Computed values

optB88-vdW run on W2YLaN6 in Amm2, orthorhombic finished: enthalpy of mixing ΔH_mix from the Cmcm end members YWN3 and LaWN3 = 19.48 meV atom⁻¹
PBEsol run on Ag5NaAu2 in Cmmm, orthorhombic finished: bulk modulus B0 = 105 GPa
AM05 run on Co4CuFeSc2C2 in I4/mmm, tetragonal finished: volume per atom = 11 Å³/atom
HSE06+BSE run on GaAl2N3 in P63mc, -1% biaxial strain in the (0001) plane finished: index of refraction at 589 nm (excitons included) = 2.258 [observed: GaAl2N3 (alloy, P63mc): refractive index = 2.211 (film, along c, prism coupling at 632.8 nm)]
SCAN+rVV10 run on CsCl-type MnZn finished: total magnetic moment per atom = 1.9 μB per atom
PBEsol run on YAuSSe in Cmm2 finished: volume per atom = 22 Å³/atom
r2SCAN run on HfAlSe in P4/nmm finished: (ρλ)_c = 69.17 10⁻¹⁶ Ω m²
r2SCAN run on TiVGe4 in F222 finished: DOS near EF (about ±0.2 eV) = 0.424 states/eV per atom, unscreened plasma energy averaged over polarisation directions = 3.792 eV, product of resistivity and electron mean free path, averaged over directions = 17.59 10⁻¹⁶ Ω m²
PBEsol run on Ga4PtAu3 in P4/mmm, tetragonal finished: formation energy per atom = -0.2 eV per atom
AK13 run on SrCu2F6 in P-31m finished: largest on-site spin moment = 0.766 Bohr magnetons
HSE06 run on Mg2STe in R3m (remark: doubtful: it includes the strain energy of another functional's geometry) finished: formation energy per atom = -1.2 eV per atom
r2SCAN+D3(BJ) run on K3H2F in Immm, orthorhombic, at 1.5 GPa finished: calculated direct band gap = 4.548 eV
r2SCAN+rVV10 run on Heusler AlRh2Mn finished: DOS near EF (about ±0.2 eV) = 0.584 states/eV per atom, ⟨vF⟩ = 3.078 10⁵ m/s, spin polarisation near the Fermi level = 63.96 %, largest on-site spin moment = 3.805 Bohr magnetons
r2SCAN+SOC run on RuTa in Pnma, orthorhombic finished: DOS near EF (about ±0.2 eV) = 0.780 states/eV per atom
r2SCAN+rVV10 run on La6Pb3O2 in I4/mmm finished: volume per atom = 29 Å³/atom
PBEsol run on Sn4CuCo in P4/mmm, tetragonal finished: DOS near EF (about ±0.2 eV) = 0.450 states/eV per atom, unscreened plasma energy averaged over polarisation directions = 4.971 eV, basal-plane Drude plasma energy ħω_p = 4.788 eV, c-axis Drude plasma frequency = 5.318 eV, product of resistivity and electron mean free path, averaged over directions = 14.40 10⁻¹⁶ Ω m², ρλ perpendicular to the c-axis = 15.80 10⁻¹⁶ Ω m²
r2SCAN run on TaZr3N4 in Pmm2, orthorhombic finished: formation energy per atom = -1.7 eV per atom
RPA@r2SCAN run on TiIrPdCu in F-43m finished: formation energy per atom = -0.5 eV per atom
PBEsol run on Mn2BaGe2 in I4/mmm, tetragonal finished: DOS near EF (about ±0.4 eV) = 0.647 states/eV per atom, spin polarisation near the Fermi level = -39.16 %, largest on-site spin moment = 2.270 Bohr magnetons [observed: ordered moment = 3.6 μB (for Mn, roughly, at 2 K, by neutron diffraction)]
PBEsol run on LaTe2 in C2/m, monoclinic (remark: doubtful) finished: static dielectric constant ε0 = 27
AM05 run on TaSrN2 in R-3m, rhombohedral finished: DOS near EF (about ±0.2 eV) = 0.345 states/eV per atom, ⟨vF⟩ = 5.754 10⁵ m/s
HSE06 run on MgZrCuAg in F-43m, on the lattice of MgZrAuAg finished: calculated band gap = 0.0 eV
WC run on C2INO in P-1, triclinic (remark: doubtful: it includes the strain energy of another functional's geometry) finished: formation energy per atom = 0.1 eV per atom
r2SCAN run on Zn5Cd2Te7 in R3m, rhombohedral finished: calculated direct band gap = 1.353 eV